Q: What does r2SCAN, at 300 K with vibrations give for fluorite-type nickel disilicide?
A: The V(300 K) from r2SCAN with phonon contributions is 13.17 Å³/atom.
Experiment gives NiSi2 (Fm-3m) a volume of 13.17 Å³/atom (diffraction).

Q: What does hybrid DFT (HSE06) give for GdMgGaO4 [Pnma]?
A: The calculated lowest direct bandgap is 5.33 eV and the calculated SOC-corrected band gap is 5.32 eV.

Q: What does DFT (r2SCAN) give for Ta2W [I4/mmm]?
A: The ω$_{p}$,mid/ω$_{p}$,max (principal values) is 1, the solar absorptivity of a planar surface is 37 %, the luminous transmittance in daylight (10 nm film) is 24 %, the −ε$_{1}$/ε$_{2}$ at 633 nm is 0.00, the optical reflectance for 633 nm light is 51 % and the 633 nm reflectivity contrast between light polarizations is 1 points.

Task: estimate the hybrid DFT (HSE06) result for Mn1 O4 V1 [Imma].
Answer: calculated lowest direct bandgap 2.67 eV

Task: estimate the DFT (r2SCAN) result for Cu2 Se4 Si1 Sr1 [I222].
Answer: theoretical density 4.92 g/cc, decomposition energy (negative if stable) 44 meV atom⁻¹ and atomization energy per atom 3.89 eV atom⁻¹

Task: estimate the DFT (r2SCAN) result for the (11-1) surface of Cr5Se8 [C2/m].
Answer: specific surface energy 0.45 J/m^2

Q: What does DFT (r2SCAN) give for the (01$\bar{1}$2) facet of calcium orthoborate (Ca$_{3}$(BO$_{3}$)$_{2}$) [R$\bar{3}$c]?
A: The specific surface energy is 0.85 J/m^2.

Task: estimate the DFT-PBEsol result for a (11$\bar{2}$4)-oriented θ-dinickel silicide surface [P6$_{3}$/mmc] (spin-paired calculation).
Answer: work function 4.99 eV
In experiments on Ni2Si (Pnma), the work function is 4.9 eV.

Task: estimate the rev-vdW-DF2 result for Nb1 S8 Ta2 W1 [Imm2].
Answer: net magnetization 0.00 μB/atom

Task: estimate the DFT (r2SCAN) result for PtAu3 [P4/mmm].
Answer: average volume per atom 16.9 Å³/atom

Q: What does Meep, on r2SCAN give for As1 Li1 Pr1 [P4/nmm]?
A: The WGP extinction ratio at 365 nm is 32.8 dB and the WGP transmittance at 365 nm is 64 %.

Task: estimate the strained cells' stresses (r2SCAN+rVV10) result for BaIn2Te4 [Cccm].
Answer: longitudinal modulus M passed to AMSET 43 GPa

Task: estimate the Eliashberg theory (on r2SCAN's linear response, with PBEsol's spin-orbit correction) result for Hf1 Ni2 Si2 [I4/mmm].
Answer: Sommerfeld constant from r2SCAN with any spin-orbit coupling correction included 7.14 mJ/(mol K²), anisotropic Eliashberg T$_{c}$ (r2SCAN, with any spin-orbit correction) 0.0 K, electron-phonon coupling parameter λ$_{el}$-ph 0.30, isotropic Migdal–Eliashberg critical temperature 0.0 K, r2SCAN λ⟨ω²⟩ with spin-orbit correction where applied 197 meV² and Allen-Dynes logarithmic average frequency ω$_{ln}$ (r2SCAN, any SOC correction included) 19.0 meV

Q: What does hybrid DFT (HSE06) give for scheelite strontium tungstate [I4$_{1}$/a]?
A: The optical permittivity ε$_{opt}$ is 3.18, the frequency of the lowest Γ-point optical mode is 76 cm^-1 and the frequency of the highest optical mode at the Γ point (LO–TO splitting included) is 955 cm^-1.

Q: What does r2SCAN+rVV10 give for the (0 1 0) facet of tin monosulfide (SnS) [Cmcm]?
A: The work function is 5.71 eV.
Experiment gives SnS (Pnma) a work function of 4.32 eV (single crystal, 300 K, XPS secondary electron cutoff).

Q: What does r2SCAN+rVV10, without spin-orbit coupling, averaged at 300 K, over all directions give for Cl1 O2 Sb1 Sr1 [Cmcm]?
A: The ⟨m$_{h}$*⟩ is 2.556 m_e.

Task: estimate the fully quasi-harmonic phonons in HSE06 (with r2SCAN's k-mesh correction) result for MgTi3N4 [Cmmm].
Answer: mean linear thermal expansivity at T = 300 K from fully quasi-harmonic HSE06 phonons 8.0 10⁻⁶/K

Task: estimate the r2SCAN+rVV10 result for Nb2 O6 Sc1 [P2$_{1}$/c] (remark: the magnetic order is undecided).
Answer: net magnetization 0.10 μB/atom

Task: estimate the DFT (r2SCAN) result for Ca1 O6 Pb1 Te1 [P312].
Answer: ΔE$_{f}$ -1.63 eV atom⁻¹

Task: estimate the DFT (r2SCAN) result for Ba5 Bi2 O2 [C2/m].
Answer: average volume per atom 31.9 Å³/atom

Task: estimate the DFT (r2SCAN) result for a (1 0 7)-oriented Hf2 Pd1 surface [I4/mmm].
Answer: specific surface energy 1.94 J/m^2

Task: estimate the HSE06+D3 result for Ag1 As1 In2 Te2 [Cc].
Answer: ΔE$_{f}$ -0.26 eV atom⁻¹

Q: What does DFT (r2SCAN) give for a (0 0 1)-oriented As1 S3 Sc6 surface [P2$_{1}$/m]?
A: The work function is 3.27 eV.

Task: estimate the the Boltzmann equation for a metal (on r2SCAN's electron-phonon coupling, with PBEsol's spin-orbit correction) result for Ti1 W3 [Immm].
Answer: r2SCAN electron mean free path at 300 K, including any spin-orbit correction 8.6 nm, resistivity due to phonon scattering at 300 K, calculated with the r2SCAN functional and any correction for spin-orbit interaction 13.83 μΩ cm, r2SCAN square-wire resistivity ρ (w = 8 nm, T = 300 K, any SOC correction included) 20.3 μΩ cm, electron transport relaxation time τ$_{tr}$ at 300 K (Drude model, r2SCAN, incl. any SOC correction) 12.8 fs, resistivity anisotropy ρ$_{max}$/ρ$_{min}$ 1.86 and phonon-limited electrical resistivity at 300 K in the lowest-resistivity direction 10.71 μΩ cm